Calculated properties

trippkeite CuAs2O4
functional: SCAN
remark: without LO-TO splitting
maximum zone-center phonon frequency (no LO-TO splitting): 783 cm-1
expt.: highest zone-centre phonon 810 cm⁻¹ (micro-Raman)

CeCu2Si2 in I4/mmm
functional: vdW-DF3-opt2
E_f: -0.57 eV atom⁻¹

monoclinic In2Li2SiS6 in Cc
functional: BLYP
average volume per atom: 24.5 Å³/atom
expt.: volume 21.87 Å³/atom (296 K, diffraction)

A15 V3Ge
functional: AM05
spin magnetic moment of V: 0.00 Bohr magnetons